{"formula": "ZnPb3S3Se", "sg": "R3m", "xc": "DFT-PBEsol", "formation energy [eV/atom]": -0.48}
{"formula": "RhNiCuAl", "sg": "Pmmm", "xc": "DFT (r2SCAN)", "formation energy [eV/atom]": -0.48}
{"formula": "CdZrN2", "sg": "I41/amd", "xc": "PET-MAD-S 1.6 (machine-learned potential)", "formation energy [eV/atom]": -0.92}
{"formula": "zirconium orthogermanate", "sg": "Pmmm", "xc": "DFT-PBEsol", "formation energy [eV/atom]": -2.52}
{"formula": "HfIr5Sn4", "sg": "P4/mmm", "xc": "hybrid DFT (HSE06)", "remark": "doubtful: it includes the strain energy of another functional's geometry", "formation energy [eV/atom]": -0.29}
{"formula": "Ca2FeNi3P4", "sg": "P-4m2", "xc": "hybrid DFT (HSE06)", "remark": "not the ground state; doubtful: the cell isn't fully relaxed", "formation energy [eV/atom]": -0.80}
{"formula": "CdGeCl4", "sg": "C2/m", "xc": "rev-vdW-DF2", "formation energy [eV/atom]": -1.07}
{"formula": "Cd3Hg2S3Te2", "sg": "I-4m2", "xc": "DFT-PBEsol", "formation energy [eV/atom]": -0.35}
{"formula": "Nb4Pt5Pd", "sg": "P4/mmm", "xc": "PET-MAD-S 1.6 (machine-learned potential)", "formation energy [eV/atom]": -0.61}
{"formula": "Zr2MnIr2CuAl2", "sg": "P-4m2", "xc": "MACE-MPA-0 (machine-learned potential)", "formation energy [eV/atom]": -0.62}
{"formula": "ScCdIn2", "sg": "P4/mmm", "xc": "DFT (r2SCAN)", "formation energy [eV/atom]": -0.40}
{"formula": "TiBr2I2", "sg": "Cmmm", "xc": "r2SCAN+D3(BJ)", "formation energy [eV/atom]": -1.29}
{"formula": "Ni4SnSb", "sg": "P4mm", "xc": "DFT-PBEsol", "formation energy [eV/atom]": -0.19}
{"formula": "ScCo2", "sg": "Fd-3m", "xc": "hybrid DFT (HSE06)", "remark": "doubtful: the cell isn't fully relaxed", "formation energy [eV/atom]": -0.28, "expt.": "formation enthalpy = -97.5 kJ/mol, or -0.337 eV per atom (give or take 0.022, by direct synthesis calorimetry)"}
{"formula": "ordered In1.25Al0.75NAs", "sg": "R3m", "xc": "DFT (r2SCAN)", "formation energy [eV/atom]": -0.21}
{"formula": "Sr3MnBi2O9", "sg": "P-3m1", "xc": "DFT (LDA)", "remark": "doubtful: it includes the strain energy of another functional's geometry", "formation energy [eV/atom]": -2.29}